DFT results

HSEsol predicts that Rb2HgSnTe4 (I-42m) has a theoretical least direct gap of 1.66 eV, a density of 5.85 g/cm³ and an energy above competing phases of -25 meV/atom.

In experiments on MnO2 (pyrolusite, P42/mnm), the density is 5 g/cm³. In experiments on MnO2 (β, P42/mnm), the band gap is 0.26 eV. r²SCANh gives spinel manganese dioxide a theoretical least direct gap of 3.43 eV and a density of 4.52 g/cm³.

r²SCAN+U gives Cs3MnO2(SeO3) (P-1) a theoretical least direct gap of 1.75 eV.

HSE06 predicts that FeAcO3 (Imma) has a theoretical least direct gap of 3.74 eV, a density of 8.75 g/cm³ and an energy above competing phases of -89 meV/atom.

r²SCAN gives GdNiBi (F-43m) a theoretical least direct gap of 0.83 eV.

As measured, Sr2CaWO6 (P21/c) has an optical gap of 3.6 eV (at room temperature, from the onset of optical absorption). HSE06 gives Sr2CaWO6 (I4/m) a theoretical least direct gap of 4.59 eV.

Experimentally, SnCsBrCl2 (alloy, Pm-3m) has a band gap of 2.42 eV (diffuse reflectance). HSE06 predicts that SnCsBrCl2 (P4/mbm) has a theoretical least direct gap of 1.15 eV.

PBE0 gives LuPbNaF6 (P-62c) a theoretical least direct gap of 6.55 eV and a density of 7.34 g/cm³.